First-principles data

When Al6WNb (P4/mmm, No. 123) (pressure: 4 GPa) is calculated with r²SCAN+SOC, the mean atomic volume is 14.9 Å³/atom.
We ran r2SCAN on RbPtFeF5 (Imma) and found that its maximum local spin moment is 3.710 μB.
We ran PBEsol on Zr2Hf2CN2 (R3m, No. 160) ((0001) biaxial strain, ε∥ = +1.5%, ε⊥ = 0) and found that its average distance from each atom to its closest neighbor is 2.268 Å, its shortest bond length from N to its first coordination sphere is 2.244 Å and its maximum distance from N to its first-shell neighbors is 2.333 Å.
We ran PBE on BiSnInAg9 (Amm2, No. 38) (+1.5% strain along [100], no Poisson relaxation) and found that its density of states N(E) averaged over approximately EF ± 0.4 eV is 0.283 states/eV per atom.
When a nanosheet of ordered SnS0.5Se0.5 is calculated with PBEsol (remark: doubtful), the electron effective mass is 0.16 m_0.
We ran SevenNet-l3i5 (machine-learned potential) on tetragonal InAgS2 and found that its lowest zone-centre optic mode frequency (negative when imaginary) is 38.81 1/cm.
When Al5ScN6 (P3m1, No. 156) is calculated with PBEsol, the ρ is 3.296 g/cm^3, the average distance from each atom to its closest neighbor is 1.908 Å, the lattice parameter along the a axis is 3.141 Å, the length of lattice vector c is 15.56 Å and the mean bond length between the Sc site and its 4 nearest neighbours is 2.038 Å.
When ordered Si0.5Ge0.5 (P3m1, No. 156) ((0001) biaxial strain, ε∥ = +3%, ε⊥ = 0) is calculated with MACE-MPA-0 (machine-learned potential), the lowest zone-centre optic mode frequency (negative when imaginary) is 63.05 1/cm.
We ran SCAN on glaserite-type K3NaSe2O8 (P-3m1) (+3% uniaxial strain along [1-100], other dimensions held) (remark: doubtful) and found that its hole conductivity effective mass (directional harmonic mean) is 4.935 m_0.
When wurtzite BP (P6_3mc, No. 186) (pressure: 7.5 GPa) is calculated with LDA, the static relative permittivity is 9.4. As measured, BP (zincblende, F-43m) at ambient pressure has a static permittivity of 11 (300 K).
When a nanosheet of AlN is calculated with HSE06@PBE, the calculated minimum vertical band gap is 4.904 eV.
When ordered Sc0.625Al0.375N (P-6m2, No. 187) (P-6m2 configuration, 25% heteroatomic pairs) is calculated with PBEsol, the enthalpy of formation is -1.65 eV atom⁻¹.
When ordered Ga0.75Al0.25As0.5Sb0.5 (R3m, No. 160) ((0001) plane strained biaxially by +0.75%) is calculated with PBE, the mean atomic volume is 27.3 Å³/atom.
When HfZr4C2N3 (R-3m) (+2.4% uniaxial strain along [0001]) is calculated with PBE, the density of states N(E) averaged over approximately EF ± 0.2 eV is 0.260 states/eV per atom, the energy relative to the unstrained structure is 8.192 meV/atom and the σ_uniaxial (tensile > 0) is 8.790 GPa.
When Ga3Ge2 (P4/mbm, No. 127) is calculated with MS2 (remark: doubtful: it includes the strain energy of another functional's geometry), the enthalpy of formation is 0.15 eV atom⁻¹.
When HfO2 (Pca2_1, No. 29) (uniaxial [100] strain of +2%) is calculated with GW (G0W0@PBE), the calculated minimum vertical band gap is 6.247 eV. In the lab, unstrained HfO2 (monoclinic, P21/c) shows a smallest direct gap of 5.61 eV (powder, 300 K, diffuse reflectance).